DFT results

We ran PBE on La2CdO2Se2 in P42/nmc, #137 and found that its ΔEf is -2.39 eV atom⁻¹.

When MoReB in Fmmm, #69 is calculated with r2SCAN, the volumetric mass density is 13.78 g/cm^3, the cohesive energy per atom is 6.76 eV atom⁻¹ and the total DOS at the Fermi energy is 0.56 per eV per atom.

When AgBiP2Se6 in R3 is calculated with vdW-DF-cx, the ΔEf is -0.15 eV atom⁻¹.

We ran r2SCAN on UAlSi in I41md, #109 and found that its volumetric mass density is 7.87 g/cm^3, its energy relative to competing phases is -16 meV per atom, its cohesive energy per atom is 4.95 eV atom⁻¹ and its total DOS at the Fermi energy is 0.18 per eV per atom.

We ran HSEsol on Ba3SiTeS4 in Pnma, #62 and found that its theoretical band-gap energy is 3.46 eV.

When Be2VF6 in P-1, #2 is calculated with r2SCAN+U, the site magnetic moment (max.) is 2.18 μ_B, the magnetic polarization J is 0.00 T and the energetic preference for ferromagnetism over the lowest-lying alternative ordering is -113 meV per magnetic atom.

We ran r2SCAN+U+rVV10 on MnScTiO4 in C2/m, #12 and found that its magnetic moment per atom is 0.00 μB per atom.

We ran HSE06 on lithium beryllium phosphate (LiBePO4) in I-4, #82 and found that its volume per atom is 9.8 Å^3/atom.

We ran r2SCAN on ZrTi3Sb2 in P-3m1, #164 and found that its volume per atom is 19.2 Å^3/atom.

When Ni2AuSn4 in R-3m is calculated with r2SCAN, the ΔEf is -0.18 eV atom⁻¹.

When HfTiC in F-43m, #216 is calculated with rev-vdW-DF2, the volume per atom is 14.9 Å^3/atom.

We ran r2SCAN on NaCaF3 in Im-3, #204 and found that its volumetric mass density is 2.67 g/cm^3, its energy relative to competing phases is 103 meV per atom and its cohesive energy per atom is 4.78 eV atom⁻¹.

We ran r2SCAN+rVV10 on MgCdI4 in Cm and found that its ΔEf is -0.91 eV atom⁻¹.

When Nb7Co6 mu phase is calculated with PBE, the magnetic moment per atom is 0.00 μB per atom.

We ran r2SCAN+rVV10 on KNaS in Pnma, #62 and found that its volume per atom is 24.5 Å^3/atom.

We ran r2SCAN+rVV10 on LaFeI3Cl3 in R3, #146 and found that its volume per atom is 33.6 Å^3/atom.

We ran HSE06 on Cs2TlBiF6 in Fm-3m, #225 and found that its theoretical band-gap energy is 3.90 eV.

When TaNiB2 in Pnma is calculated with r2SCAN, at 300 K with vibrations, the equilibrium volume at 300 K (r2SCAN + phonons) is 9.56 Å^3/atom. Measurements on it find a volume of 9.58 Å³/atom (diffraction).

When SnGeSi2S8 in P-4, #81 is calculated with r2SCAN+rVV10, the magnetic moment per atom is 0.00 μB per atom.

When RbHgClF2 in C2/m, #12 is calculated with r2SCAN+rVV10, the volume per atom is 21.7 Å^3/atom.

We ran r2SCAN+rVV10 on CoZrSe2I2 in P-3m1, #164 and found that its site magnetic moment (max.) is 2.47 μ_B, its magnetic polarization J is 0.00 T and its energetic preference for ferromagnetism over the lowest-lying alternative ordering is -16.9 meV per magnetic atom.

When (C2H3N)2(Br2) in C2/m, #12 is calculated with HSE06+D3, the theoretical band-gap energy is 4.09 eV.

We ran PBE on CsZr2N3 in I4/mmm and found that its volumetric mass density is 5.93 g/cm^3, its energy relative to competing phases is 44 meV per atom and its cohesive energy per atom is 5.98 eV atom⁻¹.

We ran r2SCAN on Cs2TlAlH6 in Fm-3m, #225 and found that its volume per atom is 17.2 Å^3/atom.